First-principles data

Crystal, Symmetry, Case, experiment, Theory, Remark, Result
lithium palladium oxide (Li2PdO2), Immm, "(010) face, 5.7 Å thick", -, r2SCAN, -, EA 2.86 eV
magnesium monoxide, Fm-3m, "(110) face, 8.9 Å thick", MgO (Fm-3m): electron affinity 1.2 eV, PBE, -, EA 2.25 eV
gallium(III) antimonide, -, "(110)-cut slab, thickness t ≈ 9 Å", -, revPBE, -, ionization energy 4.32 eV
MgBaLi2As2O8, P-3, -, -, PBEsol+D3, doubtful, directionally averaged hole effective mass (harmonic mean) 2.453 m₀
niobium(II) oxide, Pm-3m, "neutral Nb-site vacancy, calculated in a cell of 24 atoms", -, r2SCAN, -, density of electronic states g(E) within roughly 0.4 eV on either side of the Fermi level 0.333 states/eV per atom
barium lead zirconium oxide (BaPbZr2O6), Pmm2, -, -, PBE, -, a 4.217 angstrom; b lattice parameter 8.425 angstrom; c 4.256 angstrom
magnesium manganese telluride (MgMnTe2), P-4m2, "In substitutional on Mg, on 1 of 8 sublattice sites", -, RPBE, doubtful: it includes the strain energy of another functional's geometry, substitution energy 1.54 eV
diaspore-type HGaO2, -, "(010) face, 6.0 Å thick", -, PBEsol, -, slab thickness between the outermost nuclei 5.012 angstrom; separation of the closest pair of atoms 1.019 angstrom
PbAl2GeI2, P3m1, -, -, PBE+D3(BJ), -, cell volume per atom 27.8 A^3/atom
zinc-blende InAs, F-43m, -, "shear modulus 28 GPa, Young's modulus 74 GPa, C11 83 GPa (cubic, single crystal, 298 K, adiabatic), C12 45.3 GPa, C44 39.6 GPa (cubic ZnS structure), Poisson's ratio 0.282 (isotropic average of measured elastic constants)", PET-OMAD-S (machine-learned potential), -, isotropic shear modulus μ (Hill approximation) 26.31 GPa; E_Hill 67.93 GPa; elastic constant C11 76.66 GPa; elastic constant C12 43.00 GPa; elastic constant C44 35.49 GPa; Poisson's ratio (Hill) 0.291
iridium ruthenium nickel germanide (IrRu2NiGe2), P-4m2, "(001) face, 6.2 Å thick", -, PBE, -, mean nearest-neighbour distance 2.617 angstrom; slab thickness between the outermost nuclei 3.970 angstrom; separation of the closest pair of atoms 2.616 angstrom
molybdenum mononitride, P6_3/mmc, "(11-20) face, 5.7 Å thick", -, PBEsol, -, mean nearest-neighbour distance 2.067 angstrom; slab thickness between the outermost nuclei 4.084 angstrom; separation of the closest pair of atoms 2.052 angstrom
pyrite-type ruthenium diselenide, -, "(001) face, 5.9 Å thick", -, PBE, doubtful: it includes the strain energy of another functional's geometry, E_surf 0.92 J/m^2
rock-salt lead monoselenide, -, "Bi substitutional on Pb, with 6.25% bismuth", -, PBE, -, "a 6.209 angstrom; ⟨d_NN⟩ (dopant site, 6-fold coordination) 3.036 angstrom; relative change in volume per atom -0.239 %"
sulvanite-type copper tantalum selenide, P-43m, "neutral Se-site vacancy, calculated in a cell of 32 atoms", -, r2SCAN, -, average outward movement of the atoms coordinating the defect site -0.241 angstrom; displacement d_max of the most displaced host atom 0.371 angstrom
Mg4PbCaS6O24, P-3, -, -, r2SCAN, -, calculated bandgap energy 5.61 eV
Ru-Ir compound RuIr, P4/mmm, "neutral Ru-site vacancy, calculated in a cell of 32 atoms", -, PBE, -, density of electronic states g(E) within roughly 0.4 eV on either side of the Fermi level 1.016 states/eV per atom
AlBP2, P-4m2, -, -, SevenNet-l3i5+D3(BJ) (machine-learned potential), doubtful: the cell and its end members may not have kept one structure, ΔE_mix vs. F-43m BP and F-43m AlP 98.59 meV/atom
ferroelectric orthorhombic zirconium(IV) oxide, -, "(010) face, 15.3 Å thick", "bulk ZrO2 (monoclinic, P21/c): smallest direct gap 5.3 eV (electron energy loss spectroscopy)", HSE06@PBE, -, calculated lowest direct bandgap 5.146 eV
Pb2SeSO6, Pm, -, -, LDA, -, directionally averaged hole effective mass (harmonic mean) 1.919 m₀
MoCrSiGe, P21, "(001) surface, 14.5 Å film", -, PBEsol, -, net magnetization 0.33 Bohr magnetons per atom
V2ZrO6H2, P-3m1, "nanosheet, 1L", -, PBEsol, doubtful: it includes the strain energy of another functional's geometry, heat of formation -2.06 eV/atom
SnPbSSe, R3m, "(11-20) face, 4.3 Å thick", -, PBEsol, -, E_surf 0.26 J/m^2
potassium magnesium zinc fluoride (K2MgZnF6), Fm-3m, -, -, r2SCAN, doubtful: it includes the strain energy of another functional's geometry, ΔE_mix vs. Pm-3m KMgF3 and Pm-3m KZnF3 1.519 meV/atom
Ni2GeSi, P2_1, -, -, PET-OMat-S (machine-learned potential), -, heat of formation -0.26 eV/atom
SrCd, Pm-3m, -, -, PBE, -, calculated bandgap energy 0.00 eV
palladium platinum germanide (Pd4Pt2Ge3), Amm2, -, -, rSCAN, doubtful: it includes the strain energy of another functional's geometry, heat of formation -0.51 eV/atom
Au-Cu-Sn compound AuCuSn8, C222, -, -, PET-OMat-S (machine-learned potential), -, minimum optical phonon frequency ω_min at the Γ point (imaginary modes negative) 35.50 1/cm
MoWSeTeS2, P3m1, -, -, rev-vdW-DF2, -, heat of formation -0.66 eV/atom
tin germanide (SnGe2), Cm, -, -, PBEsol, -, heat of formation 0.04 eV/atom
Ni-Cu compound NiCu5, C2/m, "(010) face, 15.1 Å thick", -, PBEsol, -, workfunction 4.51 eV
ZnCdMgS2O, Cmc2_1, -, -, PBE, -, average distance from S to its 4 nearest neighbors 2.488 angstrom